First-principles data

Zr5TaPd2Zn4 (space group I4/mmm); PBEsol; density of electronic states g(E) within roughly 0.4 eV on either side of the Fermi level 0.802 states/eV per atom; maximum zone-centre vibrational frequency of the computational cell 222.9 cm-1
ordered Nb0.5Ta0.5WSi (space group Fmm2), same cell size and shape as HfTaW2Si2; revTPSS; density of electronic states g(E) within roughly 0.2 eV on either side of the Fermi level 0.778 states/eV per atom
CuZn2Ga (space group P4/mmm); WC; density of electronic states g(E) within roughly 0.2 eV on either side of the Fermi level 0.295 states/eV per atom
ZrAgNi4 (space group F-43m); HSE06; calculated energy gap 0.00 eV
stannite CZGSe (space group I-42m); TASK; calculated direct band gap 0.435 eV; vs observed: Cu2ZnGeSe4 (I-4): band gap 1.38 eV (powder, diffuse reflectance)
Mg2Zn3Al (space group R-3m); AM05; calculated energy gap 0.00 eV
Sn3InO (space group Pm-3m), +2% equibiaxial strain in (001); LDA; average volume per atom 22.5 A^3/atom
SrIrRhS6 (space group P312); HISS (remark: doubtful: it relaxed to a cell whose proportions differ from the given one's by over 8%); calculated energy gap 0.00 eV
BaGaN (space group P4/nmm); LDA; density of electronic states g(E) within roughly 0.2 eV on either side of the Fermi level 0.305 states/eV per atom
MgFe2O3 (space group C2/m); HSE06 (remark: not the ground state; doubtful); maximum spin magnetic moment on a single atom 3.570 μB
V6Al2C (space group Immm); PBEsol; density of electronic states g(E) within roughly 0.2 eV on either side of the Fermi level 0.700 states/eV per atom; isotropic shear modulus μ (Hill approximation) 84.01 GPa; modulus of elasticity (Hill average) 220.4 GPa; isotropic Poisson ratio (VRH) 0.312; longitudinal acoustic velocity (polycrystalline average) 7.540 km s⁻¹; transverse sound velocity vt of the polycrystalline aggregate 3.942 km s⁻¹
ordered GeAs0.25P0.75 (space group I4mm); PBEsol; transverse sound velocity vt of the polycrystalline aggregate 3.322 km s⁻¹; θD^el 417.1 K